Simulation summary

| Formula | Symmetry | System | experiment | Functional | Result |
|---|---|---|---|---|---|
| CsInBiH | P3m1 | - | - | r2SCAN+D3(BJ)-ATM | calculated smallest direct gap 0.273 eV |
| Cs2SeI4 | I4/mmm, no. 139 | - | - | DD-RSH-CAM | calculated smallest direct gap 3.638 eV |
| BeZnGe2As4 | I-4, no. 82 | strained +6.75% in shear between [100] and [001] | - | r²SCAN | calculated smallest direct gap 0.784 eV |
| Cs2K2OIBr | I4mm, no. 107 | - | - | DSH | calculated smallest direct gap 4.563 eV |
| K3PS4 (potassium tetrathiophosphate) | I-43m, no. 217 | - | - | AM05 | calculated smallest direct gap 2.778 eV |
| InGa4P2As3 | R3m | at 3 GPa | - | LDA | calculated smallest direct gap 0.700 eV |
| full-Heusler Ba2AuSb | - | - | - | M06-HF | calculated smallest direct gap 5.431 eV |
| Pb2SSe | I41/amd | at 2 GPa | PbS0.5Se0.5 (alloy, Fm-3m) at ambient pressure: band gap 0.33 eV (300 K) | HSE | calculated smallest direct gap 0.658 eV |
| W2SnS3Se3 | Cm, no. 8 | - | - | optB88-vdW | calculated smallest direct gap 0.479 eV |
| AgCuHgSnS4 | I-4 | - | - | HSE | calculated smallest direct gap 0.835 eV; hole mass (harmonic mean over directions) 0.317 m_e |
| Ag2Cu2TiTe4 | I-42m | +1.5% biaxial strain in the (001) plane, other dimensions held | - | r2SCAN0 | calculated smallest direct gap 2.615 eV; energy relative to the unstrained cell 3.383 meV/atom; mean in-plane stress, positive in tension 1.291 GPa |
| Li3PS4 (lithium tetrathiophosphate) | P-43m, no. 215 | - | - | DD-r2SCANH | calculated smallest direct gap 6.007 eV |